Computed values

A bismuth-on-tin substitution in Zr6IrSn2 in #189 (1 in 6) was studied in r2SCAN+SOC (remark: doubtful: it includes the strain energy of another functional's geometry), where its energy of substitution equals 0.37 eV. A sheet of MoSeTe in #58 (3 layers) was studied in OFR2, where its E_vac − E_VBM equals 4.91 eV. Within HSE06 hybrid DFT, the (100) surface of Mg4ZnSe5 in I-4m2 (6.2 Å film) is found to have an E_vac − E_VBM of 6.41 eV. A nickel-on-chromium substitution (site 3 of 4) in TlCr3Se5 in #2 (1 in 12) was studied in SCAN+rVV10, where its density of states within about 0.4 eV of the Fermi energy equals 0.169 states/eV per atom, its degree of spin polarisation around E_F equals 84.90 %, its total spin moment m_s of the cell equals 34 μ_B and its largest on-site spin moment equals 3.092 μ_B. Within SevenNet-l3i5 (machine-learned potential), a bismuth-on-silicon substitution in SiP2O7 in #14 (1 in 4) is found to have an energy of substitution of 6.03 eV. Within r2SCANh, HfMnO4 in #13 (remark: not the ground state) is found to have a calculated largest eigenvalue gap in the neighborhood of the Fermi level of 2.146 eV, a calculated ε(lowest unoccupied) − ε(highest occupied) of 2.146 eV and a largest on-site spin moment of 2.858 μ_B. Within DFT (PBEsol), the (010) surface of TlCuTiTe3 in P21/m (3.9 Å film) is found to have an E_vac − E_VBM of 5.34 eV. Within r2SCAN meta-GGA, La4AlInO in I4mm is found to have an atomic volume of 29.8 Å^3/atom. Within MACE-MPA-0 (machine-learned potential), a (110)-oriented NaCl-type SnSe surface (8.4 Å film) is found to have a surface energy per unit area of 0.15 J m-2. A sheet of ordered Hf0.5Zr0.5Se1.5Te0.5 in #12 (1 layer) was studied in DFT-LDA, where its E_vac − E_VBM equals 5.44 eV. A lead-on-indium substitution (site 2 of 7) in ordered In0.875Ga0.125Se0.75S0.25 in #156 (1 in 21) was studied in rVV10 (remark: doubtful), where its total spin moment m_s of the cell equals 0.344 μ_B and its largest on-site spin moment equals 0.040 μ_B. The neutral hydrogen interstitial in CuAl4 in #139 (25-atom cell) was studied in r2SCAN+rVV10 (remark: doubtful: the k-mesh, or the interpolation on it, may be too coarse), where its density of states within about 0.4 eV of the Fermi energy equals 0.291 states/eV per atom. In the lab, BeSiN2 (Pna21) shows a volume of 8.36 Å³/atom (diffraction). chalcopyrite BeSiN2 was studied in DFT (PBEsol), where its atomic volume equals 8.3 Å^3/atom. AuSbS2 in #2 was studied in DFT (PBEsol), where its polycrystalline transverse sound velocity equals 1.234 km s⁻¹ and its Debye temperature derived from elastic moduli equals 139.7 K. A sheet of SnGeO3 in #14 (2 layers) was studied in rVV10, where its m_h* (harmonic average over directions) equals 1.463 m0. Mg6SeS2Te3 in #157 was studied in r2SCAN meta-GGA, where its bulk modulus B equals 45 GPa. The (110) surface of CdSn3Se4 in P4/mmm (5.9 Å film) was studied in DFT (PBEsol), where its E_vac − E_VBM equals 4.10 eV. Within r2SCAN meta-GGA, a europium-on-barium substitution in BaFeO3 in #221 (1 in 7) is found to have a density of states within about 0.4 eV of the Fermi energy of 0.237 states/eV per atom, a degree of spin polarisation around E_F of 31.03 %, a total spin moment m_s of the cell of 34.22 μ_B and a largest on-site spin moment of 6.072 μ_B. IrNi6Ag in P4/mmm was studied in PET-OMat-S (machine-learned potential), where its atomic volume equals 12.1 Å^3/atom. Ga2Al4As5Sb in #146 was studied in r2SCAN0, where its calculated largest eigenvalue gap in the neighborhood of the Fermi level equals 2.373 eV and its calculated ε(lowest unoccupied) − ε(highest occupied) equals 2.373 eV. Within DFT (PBEsol), a gallium-on-silicon substitution (site 4 of 8) in SnGeSi4 in #6 (1 in 16) (remark: doubtful) is found to have an energy of substitution of -0.15 eV. Within r2SCAN+SOC, a (100)-oriented Sc5AsTe5 surface in #12 (18.1 Å film) is found to have a density of states within about 0.2 eV of the Fermi energy of 0.528 states/eV per atom. Within r2SCAN+rVV10+SOC, a (001)-oriented AuCu2 surface in #141 (23.0 Å film) is found to have a work function φ of 4.84 eV. a (110)-oriented Fe5Pt3PdNi surface in #99 (3.8 Å film) was studied in HSE06 hybrid DFT (remark: doubtful), where its density of states within about 0.2 eV of the Fermi energy equals 0.328 states/eV per atom.